Computed values

Compound, Space group, Case, Functional, Remark, Result, experiment
rhombohedral Ge6NbTe8, R-3, -, r2SCAN+rVV10, -, density of states within about 0.4 eV of the Fermi energy 0.460 states/eV per atom, -
Cu2CrSe4, I-42m, -, HSE06, -, computed VBM–CBM gap 0.9 eV, -
monoclinic MgO4, P2/m, -, r2SCAN, "doubtful: a missing or small moment may come from starting with too little spin, or none", ΔEf -0.8 eV atom⁻¹, -
TiZnAl, P63/mmc, -2% uniaxial strain along [1-100], MACE-MPA-0 (machine-learned potential), -, volume 15 Å³/atom, -
trigonal MnInMgCl6, P312, -, MS-B86bl, -, magnetic moment per atom 0.5 μB per atom, -
cubic Ni7Ta, Fm-3m, "ε = +3% along [110], all other strain components zero", PBEsol, -, average nearest-neighbor distance 2.510 angstrom; smallest first-neighbour distance of nickel 2.510 angstrom; d_max from Ni to its first coordination shell 2.585 angstrom, -
orthorhombic carbon monoxide, Pnma, -, LDA, -, me* 1.72 m₀, -
monoclinic HfH2S2, C2/m, in the HfH2Se2 lattice, HSE06+D3(BJ), -, computed VBM–CBM gap 2.5 eV, -
rhombohedral RhCaCl6, R-3, -, SevenNet-l3i5 (machine-learned potential), -, GH 9.61 GPa; E_VRH 24.30 GPa; elastic stiffness c11 26.22 GPa; elastic stiffness c12 6.11 GPa; elastic stiffness c13 14.70 GPa; elastic stiffness c33 41.17 GPa, -
CrVNbN3, I4mm, -, HSE06, doubtful, magnetic moment per atom 0.3 μB per atom, -
trigonal BiSnPd2Au, P3m1, -, PBEsol, without LO-TO splitting, highest phonon wavenumber at q = 0 (without LO–TO splitting) 183 cm⁻¹, -
Ca2B2SiO7, P-421m, -1% uniaxial strain along [100], G0W0+BSE, -, refractive index n at 589 nm with electron-hole interaction 1.760, -
orthorhombic Al2SnGeP4, Fmm2, -, rMS-RPBEl, -, density of states within about 0.2 eV of the Fermi energy 0.118 states/eV per atom, -
hexagonal W3Se4, P63/m, -, PET-OMat-S (machine-learned potential), -, GH 40.46 GPa; E_VRH 100.9 GPa; elastic stiffness c11 110.7 GPa; elastic stiffness c12 28.37 GPa; elastic stiffness c13 46.77 GPa; elastic stiffness c33 141.9 GPa, -
rhombohedral PbCd3S2Te2, R3m, in the Cd3HgS2Te2 lattice, HSE06, -, computed direct band gap 1.514 eV, -
MnV5Cr2, I4/mmm, on the lattice of TiV5Cr2, LDA, -, magnetic moment per atom 0.0 μB per atom, -
tetragonal yttrium titanium tantalate, P42nm, -, PBEsol, -, me* 1.91 m₀, -
orthorhombic TaHf3SiGe, Ama2, -, r2SCAN, -, density of states within about 0.4 eV of the Fermi energy 0.387 states/eV per atom; energy relative to the C2 ordering -1.303 meV per atom, -
orthorhombic TlK2PO4, Imm2, -, GW (G₀W₀@r2SCAN), -, energy at which optical absorption first reaches 10 per micrometre 6.134 eV; optical reflectance for 589 nm light 6.743 %; index of refraction n for 589 nm light 1.702; extinction coefficient k at 589 nm 0.000; index of refraction n for 193 nm light 2.223; extinction coefficient k at 193 nm 0.421, -
AgCu3Au3, I4mm, -, BLYP, -, computed VBM–CBM gap 0.0 eV, -
hexagonal Pt2YSi, P63/mmc, -, r2SCAN, -, density of states within about 0.2 eV of the Fermi energy 0.388 states/eV per atom, -
orthorhombic GaYO3, Imma, -, SevenNet-0+D3(BJ) (machine-learned potential), -, ΔEf -2.8 eV atom⁻¹, -
orthorhombic carbon diselenide, Pnma, -, rev-vdW-DF2, -, volume 29 Å³/atom, -
L21 AlCo2Ti, -, uniaxial strain ε = +2% along [001], LDA, -, density of states within about 0.2 eV of the Fermi energy 0.859 states/eV per atom; average electron speed at the Fermi level 2.424 10⁵ m/s; largest local spin magnetic moment μ_spin 0.000 Bohr magnetons, unstrained AlCo2Ti (Fm-3m): ordered moment = 0.35 μB (for Co)